| compound | symmetry | system | method | remark | result | measured |
|---|---|---|---|---|---|---|
| V2MnFe | P4/mmm | - | PBEsol | - | V/N 11.4 Å³ per atom | - |
| BP (boron monophosphide) | - | atomically thin sheet | PBE | - | valence band maximum below the vacuum level 5.23 eV | - |
| Li₂HCl | R3̄m | - | revPBE+D3(BJ) | doubtful: it includes the strain energy of another functional's geometry | formation energy -1.15 eV atom⁻¹ | - |
| cubic gallium monoarsenide | - | - | rSCAN | doubtful: it includes the strain energy of another functional's geometry | formation energy -0.45 eV atom⁻¹ | formation enthalpy -17 kcal/mol, or -0.369 eV/atom (298 K) |
| anti-CdI2-type argentous oxide | - | - | PBE | - | V/N 14.7 Å³ per atom | Ag2O (Pn-3m): volume 17.98 Å³/atom (diffraction) |
| Mg₄As₂BrCl | P2/m | - | PBE | - | mixing enthalpy with respect to R3̄m Mg₂AsBr and R3̄m Mg₂AsCl 2.615 meV/atom | - |
| ordered Zr₀.₂₅Ti₀.₇₅O₂ | Cm | neutral point defect Oᵢ, supercell of 48 atoms | PBEsol0 | - | calculated max. energy gap near EF 4.687 eV; calculated gap between the highest occupied and lowest unoccupied levels 4.687 eV | - |
| ordered Mg₀.₅Hg₀.₅S | R3m | point defect N_S (next to 1 Hg and 3 Mg), +1.5% (0001) biaxial strain ({111} of the parent cubic lattice), 25% N-doped | PBEsol | - | total magnetization of the cell 1 Bohr magnetons | - |
| Cs₆OBrCl₃ | R3̄c | - | r2SCAN | - | V/N 40.0 Å³ per atom | - |
| HfO₂ (hafnium dioxide) | Pca2₁ | (100) surface plane, 7.9-Å-thick slab | HSE06@PBE | - | calculated energy band gap 5.87 eV | bulk HfO2 (phase not stated): band gap 5.5 eV |
| ordered Mg₀.₇₅Zn₀.₂₅O | P2₁/m | point defect P_O (next to 3 Mg and 3 Zn), 1 out of 16 | vdW-DF-C09 | doubtful: it includes the strain energy of another functional's geometry | substitution energy E_sub 7.69 eV | - |
| NbWTe₃Se | - | atomically thin sheet | PBE | doubtful: it includes the strain energy of another functional's geometry | enthalpy of mixing from the two-dimensional end members NbWSe₄ and NbWTe₄ of the same structure type 15.91 meV/atom | - |